Calculated properties

[r2SCAN] NiMoP (No. 62): mean atomic volume = 12 Å3/atom [measured: NiMoP (P-62m): volume 12.24 Å³/atom (diffraction)]
[BEEF-vdW] Pd5SbP (No. 123): mean atomic volume = 17 Å3/atom
[r2SCAN] Cu4BaSe3 (No. 166): mean atomic volume = 20 Å3/atom
[r2SCAN] Ir3CaP2 (No. 74): mean atomic volume = 16 Å3/atom
[r2SCAN+rVV10] KIn3Cl4 (P21/m): mean atomic volume = 29 Å3/atom
[r2SCAN+rVV10] PtMg2Si (No. 194): mean atomic volume = 17 Å3/atom [measured: volume 16.73 Å³/atom (diffraction)]
[r2SCAN] MgBa2Ge2 (No. 63): mean atomic volume = 31 Å3/atom
[r2SCAN+rVV10] PbI2 (P63/mmc): mean atomic volume = 42 Å3/atom [measured: PbI2 (R-3m): volume 41.84 Å³/atom (diffraction)]
[r2SCAN] Sc8LiK7Cl16F16 (No. 5): mean atomic volume = 22 Å3/atom
[r2SCAN+rVV10] CaCd2Sb2 (P-3m1): mean atomic volume = 28 Å3/atom [measured: volume 28.44 Å³/atom (diffraction)]
[optB86b-vdW] PrTe2Se (No. 63): mean atomic volume = 29 Å3/atom [measured: volume 28.49 Å³/atom (diffraction)]
[r2SCAN] Co4FeMnGe2 (No. 38): mean atomic volume = 12 Å3/atom